Computed values

ZnCdMg₂Te₄ [P1] by r²SCAN+D3(BJ)-ATM (remark: doubtful: it includes the strain energy of another functional's geometry) -> ΔE relative to the Pm ordered structure (46% unlike pairs) 0.350 meV/atom
Cs2SnGeBr3Cl3 [Pmmm], -3% biaxial strain in the (001) plane by PET-OMAD-S+D3(BJ) (machine-learned potential) -> cell volume per atom 30.2 Å³/atom
Ga₂YLaO₆ [P4/mmm] by MACE-MPA-0 (machine-learned potential) -> incompressibility 187 GPa
NbTaC₂ [P-6] by LAK -> D(E) averaged from about 0.4 eV below to about 0.4 eV above EF 0.421 states/eV per atom
Al2NP [Cm] by GGA-PBE (remark: doubtful: it includes the strain energy of another functional's geometry) -> enthalpy of formation -0.73 eV per atom
Cd₄Te₃Se [P-43m], -3% biaxial strain in the (111) plane by LDA -> cell volume per atom 30.5 Å³/atom
Al₄Ce [I4/mmm] by SevenNet-l3i5 (machine-learned potential) (remark: without LO-TO splitting) -> highest Γ-point phonon frequency 401 cm^-1
SnSb₂Te₄, sheet, +2.4% biaxial strain in its plane by GGA-PBE (remark: without LO-TO splitting) -> highest Γ-point phonon frequency 154 cm^-1
SnSi₉ [I-4m2] by PET-OMAD-S (machine-learned potential) -> GH 41.18 GPa, VRH-averaged elastic modulus E 105.5 GPa, second-order elastic constant C11 143.2 GPa, second-order elastic constant C12 38.20 GPa, second-order elastic constant C13 60.31 GPa, second-order elastic constant C33 120.1 GPa
CdZnS2 [R3m] by HSE06@PBE -> computed direct band gap 2.381 eV
rubidium tin tribromide [Pm-3m], -0.5% biaxial strain in the (111) plane by PET-MAD-S 1.6+D3(BJ) (machine-learned potential) (remark: without LO-TO splitting) -> highest Γ-point phonon frequency 74 cm^-1
zirconium titanate [P2/c], +2.4% biaxial strain in the (001) plane by PET-OMat-S (machine-learned potential) -> cell volume per atom 13.4 Å³/atom
Au₃RbS₂ [C2/m] by PET-MAD-S 1.6 (machine-learned potential) -> enthalpy of formation -0.41 eV per atom
Zn₅Ce [P6/mmm], +2.4% biaxial strain in the (11-20) plane by GGA-PBEsol -> cell length c 4.280 Å, ρ 7.532 g/cm³, mean nearest-neighbor separation 2.677 Å, d_min(Ce–first shell) 3.030 Å, largest Ce–ligand distance in the first coordination shell 3.418 Å, perpendicular strain ε⊥ along the (11-20) normal -2.042 % [measured: unstrained Zn5Ce (P6/mmm): a = 5.43, c = 4.28 Å (diffraction)]
La2Si2O7 [Fd-3m], -2.4% uniaxial strain along [001] by HSE -> computed energy band gap 5.51 eV
PbTiCSn [P3m1], at 2 GPa by rev-vdW-DF2 -> cell volume per atom 20.8 Å³/atom
delta-titanium dihydride, +1.2% uniaxial strain along [111] by PET-MAD-S 1.6 (machine-learned potential) -> cell volume per atom 7.3 Å³/atom [measured: unstrained TiH2 (Fm-3m): volume 7.25 Å³/atom (diffraction)]
ZnMgO₂ [P3m1], -0.8% uniaxial strain along [11-20] by GGA-PBE -> ΔE vs. the undeformed cell 0.330 meV/atom, uniaxial tensile stress (negative in compression) -0.978 GPa
lutetium orthoaluminate [R3c], -0.8% biaxial strain in the (0001) plane by GGA-PBEsol (remark: without LO-TO splitting) -> highest Γ-point phonon frequency 757 cm^-1
CdGeSb2Te5 [P3m1], +2% biaxial strain in the (0001) plane, other dimensions held by rev-vdW-DF2 -> computed energy band gap 0.34 eV
PtCo2Ge6 [Immm] by PET-OMat-S (machine-learned potential) -> incompressibility 118 GPa
In₂Sb₂Se₃Te₃ [Imm2], -3% uniaxial strain along [001] by PET-MAD-S 1.6 (machine-learned potential) -> ΔE vs. the undeformed cell 2.952 meV/atom, uniaxial tensile stress (negative in compression) -1.059 GPa
CuBiSCl2 [Cmcm] by GGA-PBE -> largest Bi–ligand distance in the first coordination shell 3.228 Å
niobium monoarsenide [I4₁md] by AM05 -> GH 95.57 GPa, VRH-averaged elastic modulus E 243.0 GPa, second-order elastic constant C11 290.5 GPa, second-order elastic constant C12 149.2 GPa, second-order elastic constant C13 122.4 GPa, second-order elastic constant C33 239.9 GPa
K2SeBr6 [Fm-3m], at 2 GPa by SCAN -> effective mass of electrons 0.25 m0
In₂CuCo [P-6m2], at 3 GPa by GGA-PBEsol -> cell volume per atom 15.8 Å³/atom
germanium(IV) sulfide, sheet, +1.6% biaxial strain in its plane by SCAN (remark: doubtful: the result may have an error that comes from the set-up or the analysis; without LO-TO splitting) -> highest Γ-point phonon frequency 460 cm^-1
AlGaNiRu [P4mm], -2% biaxial strain in the (001) plane by PET-OMAD-S (machine-learned potential) -> ΔE vs. the undeformed cell 10.04 meV/atom, direction-averaged in-plane stress σip (positive for tension) -6.421 GPa
BiMgLi₂ [P4/mmm] by GGA-PBE (remark: without LO-TO splitting) -> highest Γ-point phonon frequency 302 cm^-1
indium(III) nitride, +0.75% uniaxial strain along [1-100] by GGA-PBEsol -> ΔE vs. the undeformed cell 0.348 meV/atom, uniaxial tensile stress (negative in compression) 1.135 GPa
BiI3 [P-3], +3.6% biaxial strain in the (0001) plane by PBE+D3(BJ) -> cell volume per atom 47.9 Å³/atom [measured: unstrained BiI3 (P-3): volume 41.94 Å³/atom (diffraction)]
Al3PAsSb [P3m1] by GGA-PBEsol -> cell volume per atom 24.1 Å³/atom